Mg5Hf3 in P4/mmm / r2SCAN / average volume of magnesium atoms by Bader partitioning: 19.4 Å^3 / average volume of hafnium atoms by Bader partitioning: 27.4 Å^3
monoclinic Li2In2SiSe6 in Cc, No. 9 / HSE06 / calculated Eg (direct): 2.46 eV / calculated Eg (with SOC): 2.42 eV [measured: optical gap 2.54 eV (at an unstated temperature), band gap 2.54 eV (powder)]
rhombohedral Na3Cr3TiO8 in R-3m, No. 166 / HSE06 / calculated Eg (direct): 4.15 eV
tetragonal LiTlNiF6 in P42nm, No. 102 / r2SCAN+U / energy above the ground-state hull: 27 meV per atom / density: 5.75 g cm⁻³ / formation energy per atom including spin-orbit coupling: -2.356 eV per atom